Computed values

When PNO in Cc is calculated with vdW-DF-C09, the volume is 11.8 A^3/atom. When greenockite (CdS) (+1.5% (11-20) biaxial strain) is calculated with DFT (LDA), the volume is 24.4 A^3/atom. In experiments on unstrained CdS (P63mc), the volume is 25.12 Å³/atom (diffraction). When GeS in P3m1 (+1% (0001) biaxial strain) is calculated with DFT (LDA) (remark: doubtful: it relaxed to a cell whose proportions differ from the given one's by over 8%), the volume is 20.9 A^3/atom. When unstrained GeS (Pnma) is measured, the volume is 20.54 Å³/atom (diffraction). We ran DFT-r2SCAN on CdZn4Se4Te in R3m (P = 2 GPa) and found that its volume is 24.2 A^3/atom. When YSi2 in Fddd is calculated with BEEF-vdW, the volume is 19.1 A^3/atom. In the lab, YSi2 (P6/mmm) shows a volume of 17.53 Å³/atom (diffraction). We ran DFT-r2SCAN on Ca2RuPt3 in R-3m and found that its volume is 18.3 A^3/atom. We ran PET-MAD-S 1.6 (machine-learned potential) on NbV2MoB4 in Amm2 and found that its volume is 10.0 A^3/atom. We ran DFT-HSE06 on RuCu2Al3 in P4/mmm and found that its volume is 13.2 A^3/atom. When AgNi2Si in I4/mcm is calculated with optB86b-vdW, the volume is 12.8 A^3/atom. When TaTiSi2As2 in P4mm is calculated with HISS, the volume is 15.5 A^3/atom. When Pb6SnSe7 in I4/mmm is calculated with DFT-PBEsol, the volume is 28.1 A^3/atom. When Li4Sr3SnSiN6 in Cm is calculated with MACE-MPA-0 (machine-learned potential), the volume is 13.7 A^3/atom. We ran HSE03 on Si3CSn2 in Imm2 (-1.5% (100) biaxial strain) and found that its volume is 20.1 A^3/atom. When Rb2LiAlF6 in Fm-3m is calculated with DFT-PBEsol, the volume is 13.1 A^3/atom. When BaAuIn3 in I4mm is calculated with optB86b-vdW, the volume is 27.7 A^3/atom. We ran DFT (LDA) on LiBaAs in P6_3/mmc and found that its volume is 25.7 A^3/atom. We ran DFT-r2SCAN on InGeBi in Cm and found that its volume is 26.2 A^3/atom. When SnGeSeTe in R3m is calculated with PET-OMAD-S (machine-learned potential), the volume is 26.3 A^3/atom. When Zn2SnGeP4 in I-4 is calculated with PET-OMat-S (machine-learned potential), the volume is 21.8 A^3/atom. When Sc6Co2NiPt3 in I4mm is calculated with DFT-r2SCAN (remark: doubtful), the volume is 16.7 A^3/atom. When P2S3 in P-1 is calculated with DFT (LDA), the volume is 21.1 A^3/atom. When CdHg2ZnTe4 in R3m is calculated with DFT-r2SCAN, the volume is 33.7 A^3/atom. We ran SCAN+rVV10 on LaMn2Al2C in P4/mmm (remark: doubtful) and found that its volume is 16.1 A^3/atom. When B4P3Sb in P3m1 is calculated with DFT-PBEsol, the volume is 13.0 A^3/atom. We ran DFT (LDA) on Ta7Mo in Cmmm and found that its volume is 17.0 A^3/atom. We ran r²SCAN+rVV10+SOC on Ta2NbRu6Pt3 in C2/m (P = 8 GPa) and found that its volume is 14.3 A^3/atom. We ran N12-SX on RbSnH2 in C2 and found that its volume is 29.2 A^3/atom. We ran DFT-r2SCAN on ScIn2Al in P4/mmm and found that its volume is 20.7 A^3/atom. We ran DFT-PBEsol on MgLuNO in Pmma and found that its volume is 13.5 A^3/atom. We ran HISS on Co2NbSi2 in Fmmm and found that its volume is 12.2 A^3/atom. When LaHTeS in Pm is calculated with DFT-r2SCAN, the volume is 26.6 A^3/atom. When TaMoAs2 in Imm2 (+2% biaxial strain in the (100) plane) is calculated with DFT-r2SCAN, the volume is 17.2 A^3/atom.